Computed values

Task: estimate the TPSS result for tetragonal GeTiO3 (I4/m, No. 87) (remark: doubtful: it includes the strain energy of another functional's geometry).
Answer: E_f -2.23 eV atom⁻¹

Task: estimate the RPA@r²SCAN result for ZrCu4Cd (F-43m).
Answer: E_f -0.17 eV atom⁻¹

Q: What does rSCAN give for rhombohedral LiN3 (R-3m, No. 166) (remark: doubtful: it includes the strain energy of another functional's geometry)?
A: The E_f is -0.16 eV atom⁻¹.
Measurements on LiN3 (C2/m) find a formation enthalpy of 10.79 kJ/mol (thermochemical measurement).

Task: estimate the BLYP result for Li3MgPd4Zn4 (Cm) (remark: doubtful: it includes the strain energy of another functional's geometry).
Answer: E_f -0.54 eV atom⁻¹

Task: estimate the DFT (r2SCAN) result for monoclinic Au4AgSn (C2/m, No. 12).
Answer: E_f -0.04 eV atom⁻¹

Q: What does MS-PBEl give for cubic Co11Si5 (Pm-3m, No. 221) (remark: doubtful: it includes the strain energy of another functional's geometry)?
A: The E_f is -0.40 eV atom⁻¹.

Task: estimate the DFT (PBEsol) result for Hf5CN4 (R-3m).
Answer: E_f -1.79 eV atom⁻¹

Q: What does rVV10 give for monoclinic C14H20AgF12N2O2 (P2/c, No. 13)?
A: The E_f is -0.69 eV atom⁻¹.